{"compound": "c-silicon", "method": "DFT (LDA)", "volume [Å³/atom]": 19.7, "experiment": "volume = 20.02 Å³/atom (diffraction)"}
{"compound": "tetragonal TiAgCuRu", "space_group": "#99", "method": "DFT-PBEsol", "volume [Å³/atom]": 14.3}